[LDA] TiIrCoCu (Pmmm, #47): density of states within about 0.2 eV of the Fermi level = 0.779 states/eV per atom, mean Fermi velocity = 2.435 10⁵ m/s, spin polarisation near the Fermi level = -60.62 %, largest spin moment on one atom = 0.608 μB, magnetocrystalline anisotropy (positive for an easy axis) = 0.031 meV/atom, magnetocrystalline anisotropy per volume (positive for an easy axis) = 0.401 MJ/m³
[r2SCAN] AgCuIn2S4 (Ama2): energy relative to the I-42m order = 33.02 meV/atom
[optB88-vdW] SO2 (P4_2/mbc, #135): calculated smallest direct gap = 3.893 eV
[TM] L12 VCo3, (001) biaxial strain, ε = +0.8%: volume = 10.6 Å³/atom; vs experiment: unstrained VCo3 (P6/mmm): volume 11.21 Å³/atom (diffraction)
[PBEsol] Ca4P2HBr (R-3m, #166) (remark: without LO-TO splitting): highest zone-center phonon frequency = 676 cm-1
[GAM] Pb3Si3N8 (P-6, #174): shear modulus (Hill average) = 51.94 GPa, Young's modulus (Hill average) = 131.6 GPa, elastic constant C11 = 154.3 GPa, elastic constant C12 = 75.83 GPa, elastic constant C13 = 31.03 GPa, elastic constant C33 = 268.2 GPa
[RPA@r2SCAN] BaTaP2 (R-3m): formation energy = -0.86 eV/atom
[r2SCAN] V4Mo3Co (P4/mmm, #123): volume = 13.8 Å³/atom
[PET-OMat-S (machine-learned potential)] Ba2Mg4Cu2ZnCd (P4mm, #99) (remark: without LO-TO splitting): highest zone-center phonon frequency = 214 cm-1
[DD-RSH-CAM] CsCl-type SrSe: calculated band gap = 2.42 eV; vs experiment: SrSe (NaCl structure, Fm-3m): band gap 3.81 eV (2 K, indirect, X-Gamma)
[PET-OMat-S (machine-learned potential)] HfTi3CrC5 (R3m, #160): formation energy = -0.66 eV/atom
[LDA] NbAu (P4/mmm, #123): density of states within about 0.2 eV of the Fermi level = 0.857 states/eV per atom, mean Fermi velocity = 5.444 10⁵ m/s
[HSE06] La2YBiTe2 (Imm2, #44), uniaxial strain ε = -2.4% along [001]: volume = 32.7 Å³/atom
[PBEsol+DMFT] V3Si5C8 (P3m1, #156), keeping the Nb3Si5C8 lattice: largest lasting moment of a d shell in the paramagnet = 0.419 μB, largest instantaneous moment of a d shell = 1.749 μB, mass enhancement of the quasiparticles = 1.320
[LAK] Hf2TaS2Se4 (P3m1, #156): calculated band gap = 0.00 eV
[HSEsol] Fe5Ir (Amm2, #38): calculated band gap = 0.00 eV
[mTASK] Cd7Se6Te (C2/m, #12): density of states within about 0.4 eV of the Fermi level = 0.069 states/eV per atom
[r2SCAN] beta-MgMoO4 (C2/m, #12), uniaxial strain ε = +3% along [100]: calculated band gap = 4.00 eV; vs experiment: MgMoO4 (C2/m): optical gap 4.97 eV (the energy at which the edge's Urbach tails converge, from 100 to 500 K, by optical absorption, on a single crystal)
[r2SCAN] TlNiGaF6 (P312): hole mass (harmonic mean over directions) = 6.151 m_e, shear modulus (Hill average) = 17.63 GPa, Young's modulus (Hill average) = 47.14 GPa, elastic constant C11 = 91.57 GPa, elastic constant C12 = 48.92 GPa, elastic constant C13 = 31.33 GPa
[PET-OMat-S (machine-learned potential)] Ta2AgO6 (P-1): lowest optical phonon at the zone centre (negative if imaginary) = 85.72 cm⁻¹
[WC] B2 CoFe (Pm-3m, #221), uniaxial strain ε = -0.8% along [001]: density of states within about 0.2 eV of the Fermi level = 0.820 states/eV per atom, mean Fermi velocity = 3.656 10⁵ m/s, spin polarisation near the Fermi level = -61.82 %, largest spin moment on one atom = 2.730 μB; vs experiment: unstrained CoFe (Pm-3m): ordered moment 2.9 μB (for Fe)
[GLLB-SC] tetragonal ZrO2 (remark: doubtful): hole mass (harmonic mean over directions) = 1.799 m_e
[SevenNet-0 (machine-learned potential)] Zn3CdGe4As6Sb2 (P1): lowest optical phonon at the zone centre (negative if imaginary) = 31.96 cm⁻¹
[v2-sregTM] VTe2 (P-3m1, #164): calculated band gap = 0.00 eV
[PBEsol+SOC] SrZnSi (P-6m2, #187), keeping the LaZnSi lattice: density of states within about 0.2 eV of the Fermi level = 0.409 states/eV per atom
[PBEsol] InGaAl8As4P6 (Pm), -0.75% biaxial strain in the (001) plane: hole mass (harmonic mean over directions) = 0.297 m_e, energy relative to the unstrained cell = 1.368 meV/atom, mean in-plane stress, positive in tension = -1.317 GPa
[r2SCAN] GaVO4 (Pnc2): elastic Debye temperature = 603.5 K
[PBEsol] Li2PbCrO4 (I-42m): volume = 11.9 Å³/atom
[PET-OMat-S (machine-learned potential)] Ca2Zn4AlGa3 (C222, #21): formation energy = -0.31 eV/atom
[PET-OMat-S (machine-learned potential)] InHf3Bi5 (P6/mmm, #191): volume = 31.4 Å³/atom
[optPBE-vdW] Cu2InBSe4 (C2, #5): onset of strong absorption (10 per μm) = 1.649 eV, reflectance at 589 nm = 36.99 %, refractive index at 589 nm = 3.278, extinction coefficient at 589 nm = 1.583, refractive index at 193 nm = 1.967, extinction coefficient at 193 nm = 2.007
[HSE06] Pb2MgZnSe4 (Pm, #6): formation energy = -0.77 eV/atom